DFT results

r²SCAN gives monoclinic Al7O23P5 [C2, monoclinic] a cell volume per atom of 13 Å³ per atom. HSE06 predicts that ScTi4Ni4CuSn5 [R3m] has a cell volume per atom of 18 Å³ per atom. vdW-DF3-opt2 predicts that NbTeS4 [P-1] has a cell volume per atom of 23 Å³ per atom. r²SCAN+rVV10 predicts that rhombohedral ordered PbAs0.25P0.75 [R-3, rhombohedral] has a cell volume per atom of 32 Å³ per atom. r²SCAN gives monoclinic Ga2Tb4O9 [P2_1/c, monoclinic] a cell volume per atom of 14 Å³ per atom. r²SCAN predicts that monoclinic SmSbS3 [P2_1/c, monoclinic] has a cell volume per atom of 24 Å³ per atom. r²SCAN gives hexagonal VN (vanadium mononitride) [P6_3mc, hexagonal] a cell volume per atom of 11 Å³ per atom. As measured, VN (Fm-3m) has a volume of 8.77 Å³/atom (diffraction). r²SCAN+rVV10 predicts that orthorhombic SnZrCdS4 [Imma, orthorhombic] has a cell volume per atom of 24 Å³ per atom. r²SCAN predicts that rhombohedral ordered Ga0.5Al1.5O3 [R3, rhombohedral] has a cell volume per atom of 9 Å³ per atom. r²SCAN+rVV10 predicts that K2HfTe2Cl [P63/mmc] has a cell volume per atom of 30 Å³ per atom. r²SCAN+rVV10 gives tetragonal AlTlSe2 [I4/mcm, tetragonal] a cell volume per atom of 26 Å³ per atom. r²SCAN gives GeSi11C12 [P-4m2] a cell volume per atom of 10 Å³ per atom. r²SCAN+U gives monoclinic MoAlO3 [P2_1/m, monoclinic] a cell volume per atom of 12 Å³ per atom. r²SCAN predicts that La3ScAl2O9 [P-3c1] has a cell volume per atom of 12 Å³ per atom. r²SCAN+U+rVV10 gives tetragonal Ni3CuO4 [P4_122, tetragonal] a cell volume per atom of 9 Å³ per atom. r²SCAN+rVV10 predicts that CsGaSb3As [Pnma] has a cell volume per atom of 33 Å³ per atom. r²SCAN gives tetragonal NbHfCN [P4/mmm, tetragonal] a cell volume per atom of 12 Å³ per atom. r²SCAN predicts that tetragonal PdBeSe2 [P-4m2, tetragonal] has a cell volume per atom of 20 Å³ per atom. r²SCAN predicts that trigonal Ir2MgO6 [P321, trigonal] has a cell volume per atom of 10 Å³ per atom. r²SCAN+rVV10 predicts that monoclinic YC (yttrium monocarbide) [C2/m, monoclinic] has a cell volume per atom of 18 Å³ per atom. r²SCAN+rVV10 predicts that Na2PrAsSeS3 [P21] has a cell volume per atom of 24 Å³ per atom. r²SCAN gives tetragonal NiCaBN [P4/nmm, tetragonal] a cell volume per atom of 12 Å³ per atom. r²SCAN+U gives rhombohedral InCo3Mg6Cu13Sb3O26 [R3, rhombohedral] a cell volume per atom of 12 Å³ per atom. r²SCAN predicts that LuHfB4 [P6/mmm] has a cell volume per atom of 10 Å³ per atom. r²SCAN predicts that Sr2La2MgO4(O2)2 [C2/c] has a cell volume per atom of 14 Å³ per atom. r²SCAN+U predicts that AlV3O6F2 [Cm] has a cell volume per atom of 11 Å³ per atom. r²SCAN predicts that tetragonal Ga2ZnGeP4 [I-4, tetragonal] has a cell volume per atom of 20 Å³ per atom. HSE06+D3 predicts that trigonal SbSi3Te6 [P-31m, trigonal] has a cell volume per atom of 30 Å³ per atom. r²SCAN gives Mg2FeH6 [Fm-3m] a cell volume per atom of 7 Å³ per atom. In experiments on it, the volume is 7.38 Å³/atom (diffraction). r²SCAN+rVV10 gives rhombohedral (PH4)Cl·3HF [R3, rhombohedral] a cell volume per atom of 11 Å³ per atom. r²SCAN gives Pb6SiO8 [P31c] a cell volume per atom of 20 Å³ per atom. r²SCAN predicts that HfTi2Nb4Mo [R-3m] has a cell volume per atom of 18 Å³ per atom.